* C40 TaSi2 [P6422]: vdW-DF3-opt1 V/N 15 Å³/atom; vs expt.: volume 14.47 Å³/atom (diffraction)
* BiZrSc [P4/nmm]: PBEsol+U V/N 24 Å³/atom
* Pt7Cr3 [C2/m]: r2SCAN meta-GGA V/N 15 Å³/atom
* CoMg2PN4 [I-42m]: MACE-MPA-0 (machine-learned potential) V/N 11 Å³/atom
* ordered Mg0.5Zn0.5S0.5Se0.5 [P2/m], 9 GPa: PET-MAD-S 1.6 (machine-learned potential) V/N 17 Å³/atom
* ordered Bi2S0.5Se0.5Te2 [R3m], uniaxial strain ∥ [11-20]: -2%: rev-vdW-DF2 V/N 32 Å³/atom
* Na2CsAs [Fm-3m]: DFT-LDA V/N 27 Å³/atom
* InTiSc2O6 [R3]: MACE-MPA-0 (machine-learned potential) V/N 12 Å³/atom
* BiAg3Se4 [Pc]: PET-OMat-S (machine-learned potential) V/N 29 Å³/atom
* Ga2ZnCuRh4 [P4/mmm]: PET-MAD-S 1.6 (machine-learned potential) V/N 13 Å³/atom
* ZnNiY2 [P4/mmm]: SevenNet-l3i5 (machine-learned potential) V/N 21 Å³/atom
* IrTeBr [P3m1]: DFT-LDA V/N 24 Å³/atom